DFT results

[PET-OMat-S (machine-learned potential)] Zr₄NiPtGe₂Si₂ (Cm, #8): cell volume per atom = 17.1 Å3/atom
[rVV10] indium monoselenide (InSe) (C2/m, #12) (remark: doubtful: it relaxed to a cell whose proportions differ from the given one's by over 8%): cell volume per atom = 28.0 Å3/atom
[PBEsol] TiNb₆Ga (Amm2, #38): cell volume per atom = 17.0 Å3/atom
[PBEsol] Mn₅Pt₄Au (P4/mmm, #123), alternating spin-up and spin-down (100) planes: cell volume per atom = 14.3 Å3/atom
[r²SCAN] Ru₂PtCu₄Al₃ (P3m1, #156): cell volume per atom = 14.8 Å3/atom
[PBEsol] Mg₂SnHg₂S₅ (R3m, #160): cell volume per atom = 19.9 Å3/atom
[LDA] Mn3Pd4In (I4/mmm) (remark: not the ground state): cell volume per atom = 14.4 Å3/atom
[PET-OMAD-S (machine-learned potential)] BaAg2 (P6/mmm): cell volume per atom = 28.4 Å3/atom; vs observed: BaAg2 (Imma): volume 28.16 Å³/atom (diffraction)
[PET-OMat-S (machine-learned potential)] VTi₂NbO₈ (Cmm2, #35): cell volume per atom = 11.2 Å3/atom
[PBEsol] BaAgBi (P6₃/mmc, #194), (112̄0)-plane biaxial strain: -1.5%: cell volume per atom = 31.2 Å3/atom; vs observed: unstrained BaAgBi (P63/mmc): volume 32.17 Å³/atom (293 K, diffraction)
[TM] orthorhombic tridymite (silica) (C222₁, #20), (010)-plane biaxial strain: +1.6%: cell volume per atom = 14.6 Å3/atom; vs observed: unstrained SiO2 (C2221): volume 15.08 Å³/atom (diffraction)
[r²SCAN] Sr₄CaZn (P4/mmm, #123): cell volume per atom = 44.5 Å3/atom
[rev-vdW-DF2] TlOBr (Pmmn, #59): cell volume per atom = 23.5 Å3/atom
[PET-OMat-S (machine-learned potential)] CsMnOsO6 (P-31m): cell volume per atom = 17.5 Å3/atom
[PBEsol] Ag₂Al₂STe₃ (P1, #1), P1 site ordering, fraction of unlike pairs = 42%: cell volume per atom = 27.2 Å3/atom
[WC] nickel germanate (Ni₂GeO₄) (Fd3̄m, #227), at a pressure of 2.5 GPa: cell volume per atom = 9.8 Å3/atom
[PBEsol] Hf₄Nb₃C₆ (R3̄m, #166): cell volume per atom = 13.4 Å3/atom
[TM] PtNi₃Si₂ (P6̄m2, #187), at a pressure of 3 GPa: cell volume per atom = 11.6 Å3/atom
[HSE12s] Li2RhGa (F-43m), -2.4% biaxial strain in the (001) plane: cell volume per atom = 12.9 Å3/atom; vs observed: unstrained Li2RhGa (F-43m): volume 13.72 Å³/atom (diffraction)
[PBEsol] Ti2Fe2Rh2ZnAl (P-4m2): cell volume per atom = 12.8 Å3/atom
[PBEsol] In3AlGaPAs4 (C2), -1.5% biaxial strain in the (100) plane: cell volume per atom = 25.0 Å3/atom
[r²SCAN] InGa₄PAs₄ (R3m, #160), at a pressure of 4 GPa: cell volume per atom = 22.2 Å3/atom
[SevenNet-l3i5+D3(BJ) (machine-learned potential)] Kr (P63/mmc), at 8 GPa: cell volume per atom = 33.1 Å3/atom
[PBEsol] Ni₄PtAl₃ (P4/mmm, #123): cell volume per atom = 12.0 Å3/atom